{"formula": "BaEuIrZn6", "sg": "P3m1", "case": "on the lattice of BaCaIrZn6", "xc": "PBEsol", "net spin moment [μB per atom]": 0.77}
{"formula": "Fe4IrGa5", "sg": "P4/mmm", "xc": "LDA", "net spin moment [μB per atom]": 0.20}
{"formula": "tetragonal GdSn3", "sg": "P4/mmm", "xc": "PBEsol", "net spin moment [μB per atom]": 0.00}
{"formula": "orthorhombic Lu2NiO4", "sg": "Fmmm", "xc": "PBEsol", "net spin moment [μB per atom]": 0.00}
{"formula": "rhombohedral TlUF6", "sg": "R-3", "xc": "revM06", "net spin moment [μB per atom]": 0.12}
{"formula": "tetragonal Sr2RuSnO6", "sg": "P4/mmm", "xc": "r2SCAN", "net spin moment [μB per atom]": 0.20}
{"formula": "UMn2Ge2", "sg": "I4/mmm", "experiment": "saturation moment per atom 1.23 μB (single crystal, pulsed-field magnetisation along the easy c axis)", "xc": "PBEsol+SOC", "remark": "doubtful: the run may have ended in a false, metastable or unconverged electronic or spin state", "net spin moment [μB per atom]": 1.03}
{"formula": "cubic TaFe", "sg": "Pm-3m", "case": "spins tetrahedral", "xc": "PBEsol", "net spin moment [μB per atom]": 0.00}
{"formula": "monoclinic C26H12Br4FeO2S12", "sg": "C2/c", "case": "-2% biaxial strain in the (001) plane", "xc": "rVV10", "net spin moment [μB per atom]": 0.09}
{"formula": "tetragonal GdCoGe3", "sg": "I4mm", "case": "on the lattice of LaCoGe3", "xc": "HISS", "net spin moment [μB per atom]": 1.39}
{"formula": "tetragonal ordered MgHf0.5Zr0.5CoGa", "sg": "P-4m2", "case": "on the lattice of Mg2HfZrRh2Ga2", "xc": "optB88-vdW", "net spin moment [μB per atom]": 0.19}
{"formula": "hexagonal ZrFe6Ge4Si2", "sg": "P6/mmm", "xc": "r2SCAN", "net spin moment [μB per atom]": 0.00}
{"formula": "FeIn2SnO6", "sg": "R3", "xc": "PBEsol", "net spin moment [μB per atom]": 0.42}
{"formula": "orthorhombic CrFeB2", "sg": "Cmcm", "xc": "r2SCAN", "net spin moment [μB per atom]": 0.64}
{"formula": "tetragonal Zr2FeRh", "sg": "P4/mmm", "xc": "mBEEF", "net spin moment [μB per atom]": 0.21}
{"formula": "tetragonal Co4Ni4N", "sg": "I4/mmm", "xc": "MS1", "net spin moment [μB per atom]": 1.01}
{"formula": "NaMoGa2F6", "sg": "Fm-3m", "xc": "mBJ", "net spin moment [μB per atom]": 0.30}
{"formula": "ScInGaCrO6", "sg": "R3", "xc": "LDA", "net spin moment [μB per atom]": 0.30}
{"formula": "VCr2CoRh4", "sg": "I4/mmm", "case": "at 3 GPa", "xc": "PBEsol", "remark": "doubtful: the k-mesh, or the interpolation on it, may be too coarse", "net spin moment [μB per atom]": 0.17}
{"formula": "trigonal TlNiGaF6", "sg": "P312", "xc": "HSE06", "net spin moment [μB per atom]": 0.22}
{"formula": "tetragonal Fe4MnRuPt4Ni2", "sg": "P4mm", "xc": "r2SCAN", "net spin moment [μB per atom]": 1.76}
{"formula": "MnFe", "sg": "P4/nmm", "xc": "BEEF-vdW", "net spin moment [μB per atom]": 1.59}
{"formula": "tetragonal NdYIn2Al4", "sg": "P4/mmm", "xc": "LDA+U", "net spin moment [μB per atom]": 0.10}
{"formula": "cubic BaSrPbRuO6", "sg": "F-43m", "xc": "LDA", "remark": "not the ground state", "net spin moment [μB per atom]": 0.28}